[PET-OMAD-S (machine-learned potential)] Nb3TiSi2Sn2 in P3m1 (remark: without LO-TO splitting): highest zone-center phonon frequency = 436 cm⁻¹
[DFT (PBEsol)] Ag2InGaSeTe3 in Cm, Cm order with 67% unlike pairs: energy relative to the P1 order with 67% unlike pairs = 14.81 meV/atom
[DFT (PBEsol)] Cd3HgS4 in Amm2, +1.5% (010) biaxial strain: onset of strong absorption (10 per μm) = 2.232 eV, reflectance at 589 nm = 22.82 %, refractive index at 589 nm = 2.765, extinction coefficient at 589 nm = 0.394, refractive index at 193 nm = 2.347, extinction coefficient at 193 nm = 1.601
[r2SCAN meta-GGA] Ti4CoCu3 in I4mm: calculated band gap = 0.00 eV
[HSE06 hybrid DFT] Ti3Ir in Fm-3m (remark: not the ground state): volume = 15.6 Å³ per atom [experiment: Ti3Ir (Pm-3n): volume 15.71 Å³/atom (diffraction)]
[r2SCAN+D3(BJ)] Sn3SiS4Se4 in P2/m, +1.5% (100) biaxial strain: volume = 24.1 Å³ per atom
[HSE06+D3] C5Cl3BrOS in P21/c: volume = 21.5 Å³ per atom
[MACE-MPA-0 (machine-learned potential)] NiAgPd2Al2 in P3m1: shear modulus (Hill average) = 36.88 GPa, Young's modulus (Hill average) = 101.4 GPa, elastic constant C11 = 218.3 GPa, elastic constant C12 = 111.0 GPa, elastic constant C13 = 89.32 GPa, elastic constant C33 = 201.9 GPa
[HSE06 hybrid DFT] Rb3RhO4 in I4/mmm, -2% uniaxial strain along [100]: net magnetic moment = 0.25 μB per atom
[MACE-MPA-0 (machine-learned potential)] Mg5Zr4 in I4/mmm, -1% (110) biaxial strain: volume = 22.5 Å³ per atom
[rVV10] C2Cl4N3P in Cmcm: volume = 19.0 Å³ per atom
[r2SCANh+SOC] NaNbS2 in P-6m2: volume = 17.9 Å³ per atom [experiment: NaNbS2 (P63/mmc): volume 17.81 Å³/atom (diffraction)]
[r2SCAN+D3(BJ)-ATM] CuInTe2 in I-42d: formation energy = -0.34 eV per atom [experiment: formation enthalpy -107.1 kJ/mol]
[PET-MAD-S 1.6 (machine-learned potential)] Y6Sb5S in C2/m: formation energy = -1.54 eV per atom
[DFT (PBEsol)] Ga5As2Sb3 in I-4m2, +2.4% strain along [110], no Poisson relaxation: energy relative to the unstrained cell = 3.856 meV/atom, uniaxial stress, positive in tension = 2.103 GPa
[TASK] C20H12N4S4 in C2/c, external pressure of 1 GPa: calculated band gap = 1.49 eV